## Pd4SnSb [P4mm, no. 99]
HSE06 hybrid DFT results
volume per atom: 18 Å3/atom

## In2Si2O7 [C2/m, no. 12], under biaxial strain of -4.5% in the (010) plane
DD-RSH-CAM results
calculated min. direct gap: 6.630 eV

## Mg2Ta2O7 [C2/m], -0.5% uniaxial strain along [100]
DFT (PBEsol) results
volume per atom: 14 Å3/atom

## MgMnSe2 [P-4m2, no. 115], under biaxial strain of +1% in the (001) plane
TASK results
orientationally averaged effective hole mass (harmonic average): 0.515 mₑ
maximum spin magnetic moment on a single atom: 4.467 Bohr magnetons

## 2H delafossite CuCrO2
HSE06 hybrid DFT results
maximum spin magnetic moment on a single atom: 2.892 Bohr magnetons
measured: CuCrO2 (R-3m): ordered moment = 2.8 μB (for Cr, give or take 0.2, the largest moment of an elliptical helix, at 5 K, by neutron diffraction, on a single crystal)

## TiVCr2N4 [Pmmm]
LAK results
total magnetic moment per atom: 0.7 μB per atom

## Ga2O3 [C2/m, no. 12]
MACE-MPA-0 (machine-learned potential) results
remark: doubtful
volume per atom: 11 Å3/atom

## TaMoAsP [Imm2, no. 44], +1.5% [100] uniaxial strain
r2SCAN meta-GGA results
calculated Eg: 0.0 eV